First-principles data

compound, symmetry, case, experimental value, functional, result
Cs2NaNbSe4, Fddd, -, -, "r2SCAN+rVV10 with independent particles and HSE06's gap, at 589 nm", optical birefringence at λ = 589 nm (provided ħω is below the direct bandgap) 0.017; n at 589 nm (for ħω < direct Eg) 2.25
K2CuTaSe4, Fddd, -, -, r2SCAN, r2SCAN high-frequency relative permittivity 4.73
Co4Ni3 (10-10) surface, P63/m, -, -, r2SCAN+rVV10, WF 4.6 eV
Ta2S, I4/mmm, -, Ta2S (Pbcm): volume 17.35 Å³/atom (diffraction), vdW-DF3-opt2, volume per atom 19 A^3/atom
arsenopyrite-type FeAsTe, -, -, -, HSE06, calculated Eg 1.6 eV
Cu2CdSiTeS3, Pmn21, temperature: 300, -, r2SCAN, "largest eigenvalue of κ_lat (r2SCAN, phonon BTE, T = 300 K) 2.94 W/(m K); isotopically pure average lattice thermal conductivity at 300 K (r2SCAN, BTE) 2.64 W/(m K); τ_4ph⁻¹/τ_tot⁻¹ for heat-carrying modes (r2SCAN-BTE, T = 300 K) 13.1 %; mean free path above which phonons carry half of the heat at 300 K (Boltzmann transport, r²SCAN) 127.6 nm; lattice thermal conductivity along the a axis at 300 K from the Boltzmann transport equation with r2SCAN 2.74 W/(m K); b-axis lattice thermal conductivity at 300 K from the Boltzmann transport equation with r2SCAN 2.18 W/(m K)"
ZrCuSiAs-type LaZnAsO, P4/nmm, -, -, r2SCAN, volume per atom 19 A^3/atom
Mg2ZnSe2S, Cc, -, -, DD-RSH-CAM with spin-orbit coupling, calculated Eg 4.2 eV
Zr9Pt11, I4/m, -, -, r2SCAN, mass per unit volume 13.30 g/cm^3; energy above the lowest-energy combination of other phases 97 meV/atom; atomisation energy per atom 6.77 eV/atom; DOS(EF) 0.57 per eV per atom
Zr3O, R-3c, "wavelength: 555, thickness: 200", -, PBEsol, "lowest of the three principal plasma energies 1.78 eV; principal plasma energy ratio ħω_p,mid/ħω_p,max 0.66; reflectance (555 nm) 57 %; quasi-static Q_LSPR (−ε1/ε2) at 555 nm 0.02; perceptual lightness L* 79.9; red–green coordinate a* 0.00"
Mg2Ni3P, R-3m, -, -, r2SCAN, volume per atom 13 A^3/atom
TaSn2, Fddd, -, -, PBEsol, resistivity ρ at 300 K 54 μΩ cm
KZn2(BO3)Br2 (10-14) surface, R32, -, -, r2SCAN, specific surface energy 0.4 J m-2
La2Mn2Co15, R-3m, -, -, r2SCAN, volume per atom 13 A^3/atom
Nb3Al2, P4/mbm, (100) surface, -, r2SCAN, specific surface energy 2.4 J m-2
LiSi2N3, Cmc21, -, -, r2SCAN, "electronic contribution to the dielectric constant 4.02; lowest optic-mode frequency ω_opt,min 269 cm-1; highest zone-centre phonon wavenumber with the longitudinal-optical (LO) correction 1224 cm-1; Pekar factor 1/ε∞ − 1/ε_0 0.1302"